First-principles data

Q: What does PBE give for Mo2WC3 in R32, no. 155?
A: The ρ0λ along c is 36.70 10⁻¹⁶ Ω m² and the energy of mixing ΔE_mix (reference states: WC and MoC, both in space group P-6m2) is -0.385 meV atom⁻¹.

Task: estimate the WC result for a (010)-oriented TiPtSi2 surface in P21/m, no. 11 (3.7 Å thick film).
Answer: average DOS within approximately ±0.2 eV of the Fermi level 0.609 states/eV per atom

Task: estimate the PBE result for PdPb2 in I4/mcm.
Answer: average DOS within approximately ±0.2 eV of the Fermi level 0.523 states/eV per atom

Task: estimate the revPBE result for Si2CGe in R3m, no. 160.
Answer: average DOS within approximately ±0.4 eV of the Fermi level 0.221 states/eV per atom

Q: What does PBEsol give for a neutral O vacancy (V_O) (next to 1 Ti) in tetragonal PTO in P4mm, no. 99 (30-atom simulation cell)?
A: The theoretical widest gap in the density of states around EF is 1.294 eV and the theoretical energy separation between the highest filled and lowest empty states is 0.105 eV.

Task: estimate the PBE+D3(BJ) result for 1T-PtSe2 in P-3m1.
Answer: mean atomic volume 19.7 A^3/atom
In experiments on it, the volume is 20.18 Å³/atom (diffraction).

Q: What does r²SCAN give for Fe2Co3Cu3 in P4mm, no. 99 (remark: doubtful: it includes the strain energy of another functional's geometry)?
A: The formation enthalpy is 0.08 eV atom⁻¹.

Task: estimate the HSE06 result for the (010) surface of Sc2TiSiO7 in Cm (8.7 Å film).
Answer: theoretical electronic band gap 5.65 eV

Task: estimate the PBE result for a (11-20)-oriented GaAlSb2 surface in R3m, no. 160 (4.4 Å thick film).
Answer: ionization potential (IP) 4.99 eV

Task: estimate the PBEsol result for a substitutional Bi impurity at the Sb site (Bi_Sb) in pyrargyrite silver thioantimonite (1/4 substitution).
Answer: unit cell dimension a 10.77 angstrom, c-axis lattice parameter 8.917 angstrom, average distance from the dopant site to its 3 nearest neighbors 2.609 angstrom and relative change in volume per atom 0.232 %

Task: estimate the PBE result for a neutral Se-on-Sn antisite (next to 3 S and 3 Se) in HfSn2S4Se2 in P3m1 (36-atom cell).
Answer: theoretical widest gap in the density of states around EF 0.735 eV and theoretical energy separation between the highest filled and lowest empty states 0.735 eV

Task: estimate the r2SCAN+D3(BJ) result for an atomically thin sheet of CaH2O2 in P-3m1, no. 164 (thickness 1 layer).
Answer: theoretical direct band gap 4.456 eV

Task: estimate the r²SCAN result for Hf2Ti5N7 in P-1, no. 2.
Answer: average DOS within approximately ±0.4 eV of the Fermi level 0.384 states/eV per atom

Q: What does LDA give for Li4AlTaO6 in Amm2, no. 38?
A: The theoretical electronic band gap is 3.03 eV.

Task: estimate the PBE result for a (010)-oriented Ge5STe4 surface in Cm, no. 8 (8.3 Å thick film).
Answer: surface energy 0.21 J/m2

Task: estimate the PBEsol result for a (100)-oriented In2GaAs3 surface in I-4m2, no. 119 (4.2 Å thick film).
Answer: electron affinity 3.95 eV

Task: estimate the HSE06 result for a (001)-cut slab of BaCl2 (barium chloride) (≈9 Å thick, Cl → Br substitution at the outermost Cl sites).
Answer: theoretical electronic band gap 6.20 eV

Q: What does PBEsol give for a neutral C vacancy (V_C) in Re2C in P63/mmc, no. 194 (24-atom simulation cell)?
A: The mean outward NN displacement Δr around the defect is -0.008 angstrom and the greatest distance moved by any host atom is 0.028 angstrom.

Q: What does PBE+D3(BJ) give for an atomically thin sheet of WCTe in Cmc21, no. 36 (2 layers thick)?
A: The mean NN distance is 2.318 angstrom, the separation of the outermost nuclei along the surface normal is 14.46 angstrom and the average spacing between adjacent layers is 8.363 angstrom.

Task: estimate the LDA result for MgRuO3 in R3c, no. 161 (remark: doubtful: it includes the strain energy of another functional's geometry).
Answer: formation enthalpy -1.98 eV atom⁻¹

Q: What does rev-vdW-DF2 give for an atomically thin sheet of VMo2ReS8?
A: The formation enthalpy is -0.94 eV atom⁻¹.

Task: estimate the PBEsol result for a (001)-oriented rock-salt scandium mononitride surface (6.8 Å thick film).
Answer: electron affinity 3.47 eV

Q: What does TPSS give for In2Ga2AlP5 in Imm2, no. 44?
A: The hole effective mass mh* harmonically averaged over directions is 0.232 mₑ.

Q: What does PBEsol give for LaIrP in I41md, no. 109?
A: The mean atomic volume is 20.1 A^3/atom.